BaPbZr₂O₆ (P4/mmm), -0.8% uniaxial strain along [001] | DFT (PBEsol) | lattice constant a 4.171 Å | lattice constant c 8.256 Å | density 7.201 g/cm³ | mean distance to the nearest neighbour 2.243 Å | shortest distance from Zr to its first shell of neighbours 2.044 Å | longest distance from Zr to its first shell of neighbours 2.086 Å
Sr₃GeSe₄ (Pm-3m) | DFT (PBEsol) | volume 28.0 Å³/atom
β-TaNO (P2₁/c) | DFT (PBE) | shortest distance from O to its first shell of neighbours 2.022 Å | longest distance from O to its first shell of neighbours 2.175 Å
δ′-niobium nitride | optB86b-vdW | density of states within about 0.2 eV of the Fermi level 0.198 states/eV per atom | mean Fermi velocity 4.540 10⁵ m/s
MgCd₃O₄ (Pm) | DFT (PBEsol) | mean distance from the Cd site to its 4 nearest neighbours 2.193 Å
NbW₂S₆, sheet, -1.2% uniaxial strain along a shortest lattice vector | DFT (PBEsol) | work function 5.76 eV
MnFePtNi₅ (Immm), +2% uniaxial strain along [001], other dimensions held | r2SCAN meta-GGA | net magnetic moment 1.34 μB/atom
VWMoS₆, sheet, on the lattice of NbWMoS6 | vdW-DF-C09 | work function 5.88 eV
MnCoB₄ (Pmm2), -1.2% biaxial strain in the (001) plane | DFT (PBEsol) | volume 7.4 Å³/atom
arsenic tritelluride, sheet, +2.4% biaxial strain in its plane | DFT (PBE) | calculated band gap 0.48 eV
defect chalcopyrite HgAl₂Te₄, at 1 GPa | DFT-LDA | volume 29.5 Å³/atom
CdAuSb (P4/nmm), at 2 GPa | DFT-LDA | volume 23.2 Å³/atom
WMoN2 (P-6m2), +2% biaxial strain in the (0001) plane | rSCAN | density of states within about 0.2 eV of the Fermi level 0.549 states/eV per atom | mean Fermi velocity 6.059 10⁵ m/s
Bi₃AsSe₃ (R3m), on the lattice of Tl3AsSe3 | DFT (PBE) | calculated smallest direct gap 0.864 eV
Nb5CN4 (R-3m), at 6 GPa | DFT-LDA | volume 10.4 Å³/atom
brannerite-type CdV2O6 (C2/m), +3% biaxial strain in the (010) plane | DFT (PBEsol) | volume 12.3 Å³/atom; vs experiment: unstrained CdV2O6 (C2/m): volume = 12.01 Å³/atom (diffraction)
BaSrHf2O6 (P4/mmm), +0.8% uniaxial strain along [100] | AM05 | energy relative to the unstrained cell 0.910 meV/atom | uniaxial stress, positive in tension 2.549 GPa
Zr4Al2CN (P-3m1), -4.5% uniaxial strain along [11-20] | PET-OMat-S (machine-learned potential) | energy relative to the unstrained cell 23.53 meV/atom | uniaxial stress, positive in tension -10.10 GPa
Al₄Sb₃As (P-43m) | MACE-MPA-0 (machine-learned potential) | bulk modulus 56 GPa
Zn₂InAl₃O₈ (Cm) | MACE-MPA-0 (machine-learned potential) | volume 11.6 Å³/atom
zinc-blende gallium antimonide, +0.75% uniaxial strain along [110] | DFT (PBE) | energy relative to the unstrained cell 0.298 meV/atom | uniaxial stress, positive in tension 0.524 GPa
wurtzite CdTe (P63mc) | DFT (PBE) | lowest optical phonon at the zone centre (negative if imaginary) 25.31 cm⁻¹
antimony(III) telluride (R-3m), -4.5% biaxial strain in the (0001) plane, other dimensions held | PBE+D3(BJ) | mean distance to the nearest neighbour 2.981 Å | shortest distance from Sb to its first shell of neighbours 2.956 Å | longest distance from Sb to its first shell of neighbours 3.081 Å
AlGa₄As₅ (I-4) | DFT (PBEsol) (remark: doubtful) | mean electronic relative permittivity 13.46 | long-wavelength refractive index (mean over directions) 3.669